First-principles data

mBEEF predicts that BaSn₂Ge₂ (I4/mmm, No. 139) has a mean density of states in a window of roughly ±0.2 eV centred on EF of 0.383 states/eV per atom.
MS-PBEl predicts that a (100) slab of MnAl (~8 Å thick, indexed on the ordered crystal's axes, outermost Al replaced by Ga) has a mean density of states in a window of roughly ±0.2 eV centred on EF of 0.592 states/eV per atom, a spin polarization near the Fermi level of -31.63 % and a largest atomic spin magnetic moment of 3.265 μ_B.
r2SCAN+SOC predicts that a sheet of MoReSe4 (Pmmn) (1 layer) has a mean density of states in a window of roughly ±0.2 eV centred on EF of 0.459 states/eV per atom.
r2SCAN predicts that PdNiSn₂ (101̄0) (P3̄m1, No. 164) (3.5 Å thick film) has a mean density of states in a window of roughly ±0.2 eV centred on EF of 0.677 states/eV per atom.
rVV10 predicts that VCl₃ (C2/m, No. 12) has a mean density of states in a window of roughly ±0.2 eV centred on EF of 0.846 states/eV per atom, a spin polarization near the Fermi level of 100 % and a largest atomic spin magnetic moment of 1.780 μ_B.
HSE03 predicts that VMo₄ (001) (C2/m, No. 12) (5.3 Å thick film) has a mean density of states in a window of roughly ±0.2 eV centred on EF of 0.726 states/eV per atom.
r2SCAN predicts that Ti₆PtTe₂ (101̄0) (P6̄2m, No. 189) (18.7 Å thick film) has a mean density of states in a window of roughly ±0.2 eV centred on EF of 0.962 states/eV per atom.
r2SCAN gives BaNd₂CoO₅ (Immm, No. 71) a mean density of states in a window of roughly ±0.2 eV centred on EF of 0.131 states/eV per atom, a spin polarization near the Fermi level of -94.89 % and a largest atomic spin magnetic moment of 2.883 μ_B. Measurements on it find an ordered moment of 3.08 μB (for Co, 1.5 K, neutron powder diffraction).
r2SCAN predicts that In₄AlN₃P₂ (R3m, No. 160) has a mean density of states in a window of roughly ±0.2 eV centred on EF of 0.063 states/eV per atom.
r2SCAN+SOC gives YAu₂ (I4/mmm, No. 139) a mean density of states in a window of roughly ±0.2 eV centred on EF of 0.353 states/eV per atom and an average Fermi velocity of 6.558 10⁵ m/s.
r2SCAN+SOC predicts that CaZn₂GaSi (100) (I4̄m2, No. 119) (4.0 Å thick film) (remark: doubtful) has a mean density of states in a window of roughly ±0.2 eV centred on EF of 0.392 states/eV per atom.
MS0 predicts that a (001) slab of Fe₂Pd₆Ag (~8 Å thick, indexed on the ordered crystal's axes) has a mean density of states in a window of roughly ±0.2 eV centred on EF of 0.635 states/eV per atom, a spin polarization near the Fermi level of -51.52 % and a largest atomic spin magnetic moment of 3.493 μ_B.